According to DFT-r2SCAN, tetragonal Co4 Fe3 (105) (#139) has a work function of 4.57 eV.
According to DFT-r2SCAN, Ca4Ni2RuC5 (C2) has a formation energy of -0.20 eV/atom.
At the DFT-r2SCAN level, rhombohedral Ga2 O6 Sr3 (#146) shows a theoretical band gap of 3.55 eV.
According to r2SCAN+rVV10, tetragonal Li1 Se5 Sn4 (#87) has a bulk modulus of 53 GPa.
According to r2SCAN+U, crednerite CuMnO2 has a free path beyond which half of the heat is carried at 300 K by the Boltzmann equation in r2SCAN+U of 72.1 nm, a share of the heat-carrying phonons' scattering that is by four-phonon collisions at 300 K by the Boltzmann equation in r2SCAN+U of 13.0 % and a share of the lattice thermal conductivity in r2SCAN+U at 300 K that is left in grains of 50 nm of 43.2 %.
At the DFT-HSE06 level, monoclinic Al2 O4 Sr1 (#5) shows a theoretical least direct gap of 6.12 eV. Measurements on Al2 O4 Sr1 (P21) find an optical gap of 6.5 eV (onset of fundamental absorption in VUV spectra).
According to Boltzmann equation in r2SCAN+U, with Mg's mass set to 65.4, hexagonal Mg2 O8 Sn3 (#186) (temperature: 300, mass of: Mg, mass: 65.4) has a mean lattice thermal conductivity at 300 K by the Boltzmann equation in r2SCAN+U, with one element's mass changed of 8.74 W/(m K), a lattice thermal conductivity in its best direction at 300 K by the Boltzmann equation in r2SCAN+U, with one element's mass changed of 10.21 W/(m K), a lattice thermal conductivity in its worst direction at 300 K by the Boltzmann equation in r2SCAN+U, with one element's mass changed of 5.81 W/(m K), a ratio of the best direction's lattice thermal conductivity to the worst's at 300 K by the Boltzmann equation in r2SCAN+U, with one element's mass changed of 1.76, a mean lattice thermal conductivity with one isotope of each element at 300 K by the Boltzmann equation in r2SCAN+U, with one element's mass changed of 8.94 W/(m K) and a mean width of the phonons, as a share of their frequency, at 300 K by the Boltzmann equation in r2SCAN+U, with one element's mass changed of 1.34 %.
According to DFT-r2SCAN, tetragonal Ag4 Ca1 Ga2 (#136) has a net magnetic moment of 0.00 μB/atom.
According to DFT-r2SCAN, trigonal Al2 La3 Li1 (#164) has a ratio of the second-greatest to the greatest of the three principal plasma energies of 1, a share of sunlight that a flat surface absorbs of 42 %, a transmittance of daylight through a film 200 nm thick of 0.00 %, a plasmonic quality −ε1/ε2 at 555 nm of 0.14, a reflectance at 555 nm of 56 % and a contrast of the reflectance between polarisations at 555 nm of 4 points.
At the r2SCAN+rVV10 level, tetragonal Ta1 W7 (112) (#123) shows a work function of 4.90 eV.
At the DFT-r2SCAN level, tetragonal Hg2 S4 Sn1 (#121) shows an electronic permittivity by r2SCAN of 6.88.
At the DFT-r2SCAN level, Rb2ZnCl4 (Pnma) shows a volume of 30.7 Å³/atom. Experiment gives it a volume of 30.21 Å³/atom (diffraction).